Calculated properties

Measurements on unstrained FeB (Pnma) find a band gap of 0 eV (a metal, no gap). At the HSE06 hybrid DFT level, FeB (space group P-6m2, No. 187) (+0.75% biaxial strain in the (11-20) plane) shows a calculated band gap of 0.00 eV.
As measured, unstrained Al4C3 (R-3m) has a band gap of 2.3 eV (single crystal, optical absorption). According to HSE06 hybrid DFT, rhombohedral Al4C3 (+3.38% shear strain between [1-100] and [0001]) has a calculated band gap of 2.12 eV.